Calculated properties

Task: estimate the HSE result for B3As2N (space group Cmc2_1, orthorhombic).
Answer: calculated band gap 2.5 eV

Q: What does GGA-PBEsol give for KCd2InTe3Se (space group Cm, monoclinic)?
A: The calculated band gap is 0.6 eV.

Task: estimate the r²SCAN+D3(BJ)-ATM result for B-V2O5 (space group C2/c) (+1.5% biaxial strain in the (010) plane).
Answer: calculated band gap 1.6 eV
When unstrained V2O5 (orthorhombic alpha-V2O5, Pmmn) is measured, the optical gap is 2.47 eV (powder, UV-Vis absorption).

Task: estimate the QSGW result for B2PSb (space group R3m, rhombohedral).
Answer: calculated band gap 1.1 eV

Q: What does GGA-PBEsol give for PdAuCu2 (space group R3m, rhombohedral)?
A: The calculated band gap is 0.0 eV.

Q: What does r²SCAN give for Pd6In3HfGa2 (space group Cmmm, orthorhombic)?
A: The calculated band gap is 0.0 eV.

Q: What does DSH give for ordered Mg0.5Zn0.5S0.5Se0.5 (space group R3m, rhombohedral)?
A: The calculated band gap is 3.7 eV.

Task: estimate the r²SCAN+rVV10 result for Ta5Cu (space group C2/m, monoclinic).
Answer: calculated band gap 0.0 eV

Q: What does r²SCAN+D3(BJ) give for Sc3AlO6 (space group R-3, rhombohedral)?
A: The calculated band gap is 5.0 eV.

Q: What does HSE give for RbYSeTe (space group R3m)?
A: The calculated band gap is 2.2 eV.

Q: What does B3LYP give for CN6O (space group Pnma, orthorhombic) (at 4 GPa)?
A: The calculated band gap is 5.0 eV.

Task: estimate the r²SCAN+SOC result for SrLaPd6Au4 (space group Immm, orthorhombic).
Answer: calculated band gap 0.0 eV

Task: estimate the HSE result for tetragonal strontium hafnate (under biaxial strain of +4.5% in the (100) plane).
Answer: calculated band gap 5.1 eV
Measurements on unstrained SrHfO3 (cubic perovskite, Pm-3m) find a band gap of 6.1 eV.

Task: estimate the r²SCAN+SOC result for TiVN (space group P3m1, trigonal).
Answer: calculated band gap 0.0 eV

Task: estimate the DD-RSH-CAM result for K2PdO2 (space group Cmc21).
Answer: calculated band gap 5.3 eV

Q: What does HSE give for TiCr3 (space group Immm)?
A: The calculated band gap is 0.0 eV.